First-principles data

| Compound | Space group | System | experiment | Functional | Remark | Result |
|---|---|---|---|---|---|---|
| Ba2Sc2O5 | P4/mmm | at 6 GPa | - | DD-PBE0 | - | calculated smallest direct gap 3.643 eV |
| Cu2CdSnS2Te2 | Fmm2 | at 2 GPa | - | r²SCAN | doubtful: the gap is so narrow that the bands may be crossed or inverted | calculated smallest direct gap 0.094 eV |
| SnGe3Se4 | Pm | - | - | mTASK | - | calculated smallest direct gap 1.567 eV |
| Rb5AuI4 | I4/mmm | +1.5% biaxial strain in the (001) plane, other dimensions held | - | AM05 | - | calculated smallest direct gap 3.150 eV |
| rhombohedral ZnSrO2 | R-3m | - | ZnSrO2 (Pnma): band gap = 3.95 eV (nanostructure, optical absorption edge) | HLE17 | - | calculated smallest direct gap 3.626 eV |
| rhombohedral ordered ZnS0.6Se0.2Te0.2 | R3m | -1.5% biaxial strain in the (10-10) plane | - | HSE12s | - | calculated smallest direct gap 1.236 eV; energy relative to the unstrained cell 3.877 meV/atom; mean in-plane stress, positive in tension -1.879 GPa |
| rhombohedral RbIBr2 | R-3m | - | - | HSEsol | - | calculated smallest direct gap 3.209 eV; hole mass (harmonic mean over directions) 1.213 m_e; shear modulus (Hill average) 4.09 GPa; Young's modulus (Hill average) 10.88 GPa; elastic constant C11 17.15 GPa; elastic constant C12 10.12 GPa |
| rhombohedral Zr3SeS5 | R3 | - | - | DSH+SOC | - | calculated smallest direct gap 2.215 eV |
| hexagonal ScRbTe2 | P63/mmc | +1.6% biaxial strain in the (0001) plane, other dimensions held | - | HSE06 | - | calculated smallest direct gap 2.370 eV |
| Ba2PtSe | P4/mmm | - | - | DD-RSH-CAM | - | calculated smallest direct gap 1.800 eV |
| tetragonal Al2GaP3 | I-4m2 | +1% biaxial strain in the (001) plane | - | MS-B86bl | - | calculated smallest direct gap 2.004 eV |
| trigonal Zn2BeCdS4 | P3m1 | - | - | PBEsol | - | calculated smallest direct gap 1.782 eV |
| monoclinic SnMgO3 | P21/m | +3% biaxial strain in the (001) plane | - | MVS | - | calculated smallest direct gap 2.760 eV |
| Al2BAs3 | Imm2 | +0.5% biaxial strain in the (100) plane | - | HSE06 | - | calculated smallest direct gap 1.764 eV; energy relative to the unstrained cell 0.666 meV/atom; mean in-plane stress, positive in tension 1.102 GPa |
| cristobalite-type PNO | I212121 | -1.6% uniaxial strain along [100] | - | HSE06 | - | calculated smallest direct gap 7.213 eV |
| BaSrCa2As2O | I4mm | on the lattice of BaSrCa2Sb2O | - | HSE06 | - | calculated smallest direct gap 1.666 eV |
| trigonal B3PAsSb | P3m1 | -1.5% biaxial strain in the (0001) plane | - | HSE06 | - | calculated smallest direct gap 2.546 eV; energy relative to the unstrained cell 7.506 meV/atom; mean in-plane stress, positive in tension -5.697 GPa |
| trigonal ordered Hf0.2Zr0.8Se2 | P-3m1 | +3% uniaxial strain along [11-20], other dimensions held | - | HSE06 | - | calculated smallest direct gap 1.616 eV |
| orthorhombic ordered Al0.6Ga0.4P0.2As0.8 | Imm2 | at 0.5 GPa | - | PBEsol | - | calculated smallest direct gap 1.329 eV |
| BeH2 | I-42d | -1.2% uniaxial strain along [100] | - | RS-DDH | - | calculated smallest direct gap 8.184 eV |
| monoclinic HgLiBr3 | C2/m | -0.5% biaxial strain in the (001) plane | - | PBEsol+D3(BJ) | - | calculated smallest direct gap 1.824 eV |
| monoclinic ordered RbGaSe0.5Te1.5 | C2 | - | - | PBE0+SOC | - | calculated smallest direct gap 2.760 eV |
| monoclinic ordered In0.5Ga0.25Al0.25P | Pm | - | - | HSE06 | - | calculated smallest direct gap 1.778 eV |
| trigonal HfZnN2 | P3m1 | at 5 GPa | - | B1WC | - | calculated smallest direct gap 3.876 eV |